In₂AlGaO₆ (Cm) (+4.5% biaxial strain in (100), no Poisson relaxation) was studied in DFT (PBEsol), where its E_strained − E_unstrained equals 39.06 meV per atom and its average in-plane stress (σ_xx + σ_yy)/2 (tensile > 0) equals 11.44 GPa.

As measured, NiZn (Pm-3m) has a volume of 12.30 Å³/atom (diffraction). Within PET-OMat-S (machine-learned potential), B2 NiZn is found to have a volume of 12.0 Å³ per atom.

In experiments on TiC (NaCl structure, Fm-3m), the bulk modulus is 242 GPa (from elastic constants). Within PET-OMAD-S (machine-learned potential), zinc-blende TiC (F-43m) is found to have a compression modulus of 163 GPa.

Within DFT-LDA, alpha-MnS (remark: not the ground state) is found to have a magnetic moment of 2.13 μB/atom.